First-principles data

beta-silicon nitride, starting from the P63 structure by SCAN (remark: doubtful: it includes the strain energy of another functional's geometry) -> formation energy -1.34 eV/atom [expt.: formation enthalpy = -828 kJ/mol (powder, 298.15 K, fluorine combustion calorimetry)]
CdZnCl2Br2 [Cm], +2% biaxial strain in the (100) plane by PBE+D3(BJ) -> mean atomic volume 25.8 Å³/atom
ReMoO6 [P4/mmm] by PET-OMat-S (machine-learned potential) -> polycrystalline shear modulus in the Voigt-Reuss-Hill approximation 132.8 GPa, E_VRH 329.8 GPa, C11 563.1 GPa, C12 45.91 GPa, C13 38.03 GPa, C33 545.6 GPa
HfO8SiZr2 [I-4] by MACE-MPA-0+D3(BJ) (machine-learned potential) -> lowest q = 0 optical phonon frequency ν_opt (minus sign if imaginary) 96.42 cm⁻¹